HISS+SOC predicts that Hg$_3$Te$_2$Cl$_2$ (I2$_1$3, #199) has a computed electronic band gap of 3.12 eV. In the lab, it shows a band gap of 2.63 eV (295 K, absorption edge).